{"formula": "Y4Sc3InN8", "sg": "R3m", "case": "neutral N vacancy (site 1 of 8), 48-atom cell", "xc": "r²SCAN", "computed width of the largest electronic gap close to EF [eV]": 0.394, "computed gap between the highest occupied and lowest unoccupied levels [eV]": 0.000}
{"formula": "YSc5N6", "sg": "P4/mmm", "case": "neutral Y-on-Sc antisite (site 3 of 3), 48-atom cell", "xc": "HSE", "computed width of the largest electronic gap close to EF [eV]": 0.900, "computed gap between the highest occupied and lowest unoccupied levels [eV]": 0.900}
{"formula": "Sn2PtS3Se3", "sg": "P3m1, #156", "case": "Ga on the Sn site (site 1 of 2), 12.5% Ga doping", "xc": "HSE06+D3(BJ)", "remark": "doubtful", "computed width of the largest electronic gap close to EF [eV]": 0.456, "cell spin magnetic moment [μ_B]": 0.500, "maximum spin magnetic moment on a single atom [μ_B]": 0.119}
{"formula": "AlVO4", "sg": "F-43m, #216", "case": "Cd on the Al site, substituted fraction x = 1/8", "xc": "HISS", "computed width of the largest electronic gap close to EF [eV]": 4.282, "cell spin magnetic moment [μ_B]": 1, "maximum spin magnetic moment on a single atom [μ_B]": 0.432}
{"formula": "Y3Sc4N7", "sg": "I4mm, #107", "case": "Zr on the Sc site (site 1 of 4), 5% Zr doping", "xc": "HSE", "computed width of the largest electronic gap close to EF [eV]": 0.884, "computed gap between the highest occupied and lowest unoccupied levels [eV]": 0.000}
{"formula": "post-perovskite MgGeO3", "sg": "Cmcm, #63", "case": "Ir on the Mg site, substituted fraction x = 1/6", "expt.": "undoped MgGeO3 (Pbca): optical gap = 5.68 eV (polycrystal, 295 K, diffuse reflectance)", "xc": "DD-r2SCANH", "remark": "doubtful", "computed width of the largest electronic gap close to EF [eV]": 2.642}
{"formula": "fergusonite LaNbO4", "sg": "C2/c, #15", "case": "Ga on the Nb site, substituted fraction x = 1/4", "expt.": "LaNbO4 (C2/c): optical gap = 4.35 eV (from a fit that allows for excitons, at an unstated temperature, by diffuse reflectance, on a powder)", "xc": "HSE", "remark": "doubtful: the cell isn't fully relaxed", "computed width of the largest electronic gap close to EF [eV]": 3.292, "computed gap between the highest occupied and lowest unoccupied levels [eV]": 2.006, "cell spin magnetic moment [μ_B]": 2, "maximum spin magnetic moment on a single atom [μ_B]": 0.795}
{"formula": "Cd2Zn5S6Te", "sg": "R3m, #160", "case": "neutral missing Zn atom (site 2 of 5), 42-site supercell", "xc": "HSE", "remark": "doubtful: the moment doesn't fit the electron count, so bands are partly filled on this k-mesh", "computed width of the largest electronic gap close to EF [eV]": 1.185, "computed gap between the highest occupied and lowest unoccupied levels [eV]": 0.000, "cell spin magnetic moment [μ_B]": 1, "maximum spin magnetic moment on a single atom [μ_B]": 0.388}
{"formula": "TiFeTe", "sg": "F-43m, #216", "case": "neutral antisite Te on the Ti sublattice, 48-site supercell", "xc": "GGA-PBEsol", "computed width of the largest electronic gap close to EF [eV]": 0.518, "computed gap between the highest occupied and lowest unoccupied levels [eV]": 0.518}
{"formula": "Cu2InAlS2Se2", "sg": "C2, #5", "xc": "LDA", "computed width of the largest electronic gap close to EF [eV]": 0.665, "computed gap between the highest occupied and lowest unoccupied levels [eV]": 0.665}
{"formula": "Pb3CdS4", "sg": "Imm2", "case": "Ag substituting for Pb (5-fold site), 1 in 9", "xc": "r2SCAN+rVV10", "computed width of the largest electronic gap close to EF [eV]": 1.110, "computed gap between the highest occupied and lowest unoccupied levels [eV]": 0.000}
{"formula": "fluorite CaF2", "expt.": "band gap = 12.0 eV (fluorite)", "xc": "r2SCAN+SOC", "computed width of the largest electronic gap close to EF [eV]": 8.063, "computed gap between the highest occupied and lowest unoccupied levels [eV]": 8.063}